In$_3$PdSr$_2$ (space group Cm) | DFT-r2SCAN | average volume per atom 27.7 Å³ per atom
Ca$_3$SSe$_2$ (space group Immm) | DFT-r2SCAN | average volume per atom 25.1 Å³ per atom
VHgCdO$_4$ (space group Cm) | DFT-HSE06 | average volume per atom 13.7 Å³ per atom
Zn$_4$In$_3$Pd (space group P4/mmm) | HISS | average volume per atom 18.8 Å³ per atom
Sn$_2$Ir$_2$Mg (space group P$\bar{3}$m1), biaxially strained by -0.75% in the (11$\bar{2}$0) plane | DFT-r2SCAN | average volume per atom 18.7 Å³ per atom
Co$_2$NbB$_2$ (space group Fmmm) | DFT-HSE06 | average volume per atom 9.4 Å³ per atom
MoW$_5$ (space group P4/mmm) | vdW-DF2 | average volume per atom 17.0 Å³ per atom
Rh2In3 (space group P-3m1), -2.4% uniaxial strain along [0001] | DFT-HSE06 | average volume per atom 18.9 Å³ per atom
silver tetrachloroaurate (space group C2/c) | PET-OMAD-S+D3(BJ) (machine-learned potential) | average volume per atom 22.2 Å³ per atom; vs experimental value: volume = 24.88 Å³/atom (diffraction)
Al$_4$GeSb$_2$Te (space group I$\bar{4}$2m) | HISS+SOC | average volume per atom 27.8 Å³ per atom
cadmium diarsenate (space group C2/c) | r2SCAN+rVV10 | average volume per atom 13.6 Å³ per atom; vs experimental value: Cd2As2O7 (C2/m): volume = 13.55 Å³/atom (293 K, diffraction)
Rh$_2$IrV (space group P4/mmm) | DFT-r2SCAN | average volume per atom 13.6 Å³ per atom